{"formula": "NiGe", "sg": "P4/nmm", "case": "-3% biaxial strain in the (110) plane", "xc": "GGA-PBEsol", "remark": "without LO-TO splitting", "highest optical phonon frequency at Γ [cm-1]": 335}
{"formula": "wurtzite ZnO", "sg": "P6₃mc", "case": "-2.25% biaxial strain in the (10-10) plane", "xc": "AM05", "cell volume per atom [Å^3/atom]": 11.7, "experimental value": "unstrained ZnO (P63mc): volume = 11.90 Å³/atom (298 K, diffraction)"}